Calculated properties

BEEF-vdW run on cubic Zr₂VMo [#225] (remark: not the ground state; without LO-TO splitting) finished: maximum zone-center phonon frequency (no LO-TO splitting) = 216 cm⁻¹
HSE06 run on Mg2GeO4 [Fd-3m] (remark: without LO-TO splitting) finished: maximum zone-center phonon frequency (no LO-TO splitting) = 783 cm⁻¹ [lab value: highest zone-centre phonon 777 cm⁻¹ (powder, Raman)]
PET-OMat-S (machine-learned potential) run on cubic Ba₂IrPtO₆ [#225] (remark: not the ground state; without LO-TO splitting) finished: maximum zone-center phonon frequency (no LO-TO splitting) = 524 cm⁻¹
PBEsol run on BaV2As2O11 [R-3m] (remark: without LO-TO splitting) finished: maximum zone-center phonon frequency (no LO-TO splitting) = 957 cm⁻¹